{"formula": "orthorhombic CFN", "sg": "Imm2", "xc": "rVV10", "electron band mass [mₑ]": 0.79}
{"formula": "cubic AgBiSr2", "sg": "Pm-3m", "xc": "PBEsol", "remark": "doubtful", "energy relative to the ordered Fm-3m structure [meV/atom]": 73.54}
{"formula": "monoclinic FeMnNi3Pt3", "sg": "C2/m", "xc": "LDA", "near-Fermi-level density of states (DOS, window half-width ≈ 0.2 eV) [states/eV per atom]": 0.895, "spin polarization near the Fermi level [%]": -20.99, "largest on-site spin moment [Bohr magnetons]": 3.215}
{"formula": "K2NiF4-type dicalcium silicate", "case": "at a pressure of 16 GPa", "xc": "rigid-ion Morse (force field)", "mean atomic volume [Å3/atom]": 10.2, "experiment": "Ca2SiO4 (P21/c) at ambient pressure: volume 12.36 Å³/atom (diffraction)"}
{"formula": "tetragonal ordered Cd0.4Zn0.6Te", "sg": "I-4m2", "xc": "r2SCAN", "electron band mass [mₑ]": 0.10}
{"formula": "monoclinic O7PdY4", "sg": "C2/m", "xc": "GW (G0W0 from r2SCAN)", "computed electronic band gap [eV]": 2.45}
{"formula": "tetragonal Al2Co3", "sg": "P4/mmm", "case": "ε_biax = +1.5% in the (001) plane, all other strains zero", "xc": "MEAM (force field)", "total energy per atom referenced to zero strain [meV/atom]": 5.893, "⟨σ∥⟩ (tension positive) [GPa]": 5.233}
{"formula": "cubic CoGaNiV", "sg": "F-43m", "xc": "r2SCAN", "mass per unit volume [g/cm3]": 8.261, "average distance from each atom to its closest neighbor [Å]": 2.496, "a [Å]": 5.765, "⟨dNN⟩ (Ni site, 8-fold coordination) [Å]": 2.496}
{"formula": "orthorhombic Al4Co2TaTi", "sg": "Pmm2", "case": "ε_biax = -0.75% in the (010) plane", "xc": "PBEsol", "computed electronic band gap [eV]": 0.00}
{"formula": "tetragonal Mg2TiZn", "sg": "P4/mmm", "xc": "optB86b-vdW", "near-Fermi-level density of states (DOS, window half-width ≈ 0.2 eV) [states/eV per atom]": 0.900, "mean Fermi velocity ⟨vF⟩ [10⁵ m/s]": 3.069}
{"formula": "hexagonal Cu2MgY", "sg": "P63/mmc", "case": "at a pressure of 20 GPa", "xc": "LAK", "near-Fermi-level density of states (DOS, window half-width ≈ 0.2 eV) [states/eV per atom]": 0.649}
{"formula": "tetragonal S4SiZn2", "sg": "I-42d", "xc": "r2SCAN", "mean atomic volume [Å3/atom]": 20.1}
{"formula": "rhombohedral AuS2Sc", "sg": "R-3m", "xc": "r2SCAN", "electron band mass [mₑ]": 0.68}
{"formula": "trigonal C5CrMo2Si2", "sg": "P3m1", "xc": "LDA", "near-Fermi-level density of states (DOS, window half-width ≈ 0.2 eV) [states/eV per atom]": 0.378}
{"formula": "CaSc2FeS6", "sg": "R-3", "xc": "PBEsol", "ΔEf [eV atom⁻¹]": -1.36}
{"formula": "Cs3H2F", "sg": "Cmmm", "xc": "SevenNet-0 (machine-learned potential)", "B0 [GPa]": 7}
{"formula": "HfPtIn5", "sg": "P4/mmm", "xc": "r2SCAN+rVV10", "ΔEf [eV atom⁻¹]": -0.27}
{"formula": "CoRuCu10", "sg": "Cm", "case": "Cm order", "xc": "HSEsol", "near-Fermi-level density of states (DOS, window half-width ≈ 0.4 eV) [states/eV per atom]": 0.327, "spin polarization near the Fermi level [%]": -14.97, "largest on-site spin moment [Bohr magnetons]": 2.271}
{"formula": "monoclinic C3Ta2Zr2", "sg": "C2/m", "case": "at a pressure of 1.5 GPa", "xc": "PBEsol", "computed electronic band gap [eV]": 0.00}
{"formula": "tetragonal MnSb2Sr", "sg": "P4/nmm", "case": "ε_biax = +1.5% in the (001) plane", "xc": "PBEsol", "net spin moment [Bohr magnetons per atom]": 0.00}
{"formula": "MgPt4PdSb", "sg": "P4/mmm", "xc": "MACE-MPA-0 (machine-learned potential)", "mean atomic volume [Å3/atom]": 17.2}
{"formula": "PtPdCuGa", "sg": "P4mm", "xc": "PET-OMAD-S (machine-learned potential)", "lowest zone-center optical phonon frequency (negative if imaginary) [cm⁻¹]": 87.67}
{"formula": "tetragonal Ca2MnMoO6", "sg": "I4/m", "xc": "PBEsol", "remark": "doubtful", "near-Fermi-level density of states (DOS, window half-width ≈ 0.2 eV) [states/eV per atom]": 0.340, "spin polarization near the Fermi level [%]": -35.70, "largest on-site spin moment [Bohr magnetons]": 2.223}
{"formula": "rhombohedral ordered Hf1.5Ti1.5Ir", "sg": "R32", "xc": "MACE-MPA-0 (machine-learned potential)", "remark": "doubtful: it relaxed to a cell whose proportions differ from the given one's by over 8%", "lowest zone-center optical phonon frequency (negative if imaginary) [cm⁻¹]": 31.99}